Formula, Space group, Method, Calculated minimum vertical gap between the valence and conduction bands [eV], Calculated Eg^SOC [eV], experimental value
orthorhombic ZnGeN2, Pna21, DFT-HSE06, 3.26, 3.26, "band gap = 3.42 eV (powder), band gap = 3.3 eV (orthorhombic)"